DFT results

We ran DFT (r2SCAN) on orthorhombic Li5NI2 (space group Immm) and found that its cell volume per atom is 20.2 Å³ per atom.
When SrNiO3 (space group Pm-3m) is calculated with rev-vdW-DF2+SOC, the near-Fermi-level density of states (DOS, window half-width ≈ 0.4 eV) is 1.057 states/eV per atom, the max. atomic spin moment ms is 0.432 μB and the highest atom-resolved orbital moment mL in absolute value is 0.081 μB.
We ran DFT (r2SCAN) on tetragonal IrPtNi2Si2 (space group P4mm) and found that its softest optical mode frequency at q = 0 (negative if unstable) is 97.28 cm⁻¹.
When monoclinic AlGaNb2O8 (space group Cm) is calculated with DFT (PBEsol), the GH is 70.14 GPa, the E_Hill is 186.6 GPa, the Poisson's ratio (Hill) is 0.330, the longitudinal wave speed cL in a polycrystal is 7.678 km/s and the isotropic aggregate VS is 3.866 km/s.
We ran DFT (LDA) on orthorhombic LaScNiCu (space group Amm2) (in the LaYNiCu lattice) and found that its near-Fermi-level density of states (DOS, window half-width ≈ 0.2 eV) is 0.921 states/eV per atom.
Measurements on unstrained YInO3 (P63cm) find a band gap of 3.8 eV (powder, diffuse reflectance edge). When orthorhombic YInO3 (space group Pnma) (+3% (001) biaxial strain) is calculated with hybrid DFT (HSE06), the calculated band gap Eg is 4.04 eV.
We ran GAM on triclinic TaNbAsP3 (space group P1) and found that its cell volume per atom is 15.6 Å³ per atom.
When MgCdGe2As4 (space group I-4) (+1% uniaxial strain along [100]) is calculated with hybrid DFT (HSE06), the cell volume per atom is 25.1 Å³ per atom.
When Be5CdTe6 (space group P31m) is calculated with GW (G0W0@PBEsol), the calculated band gap Eg is 2.80 eV.
When monoclinic K2ThCl4IBr (space group Cm) is calculated with hybrid DFT (HSE06), the ρ is 3.194 g/cm3, the average nearest-neighbor distance is 2.879 angstrom, the b is 7.443 angstrom, the cell length c is 6.435 angstrom, the cell angle beta (conventional cell) is 102.1 degrees and the average K-site bond length (first coordination sphere) is 3.801 angstrom.
When PdNi2Al3 (space group P4/mmm) is calculated with WC, the cell volume per atom is 12.7 Å³ per atom.
When Sc4As3Te (space group Cmmm) is calculated with MS-B86bl, the cell volume per atom is 22.0 Å³ per atom.
We ran PET-OMAD-S (machine-learned potential) on tetragonal MgHgS2 (space group P-4m2) (uniaxial strain ε = -2% along [100]) (remark: without LO-TO splitting) and found that its highest phonon wavenumber at q = 0 (without LO–TO splitting) is 347 cm⁻¹.
We ran GW (G0W0@r2SCAN) on tetragonal InGa4P5 (space group I-4m2) and found that its calculated band gap Eg is 2.24 eV.
We ran DFT (r2SCAN) on rhombohedral Sr2RuGa (space group R3m) (P = 3 GPa) and found that its softest optical mode frequency at q = 0 (negative if unstable) is 78.28 cm⁻¹.
We ran PET-OMAD-S (machine-learned potential) on cubic SrCaAuBi (space group F-43m) (remark: without LO-TO splitting) and found that its highest phonon wavenumber at q = 0 (without LO–TO splitting) is 150 cm⁻¹.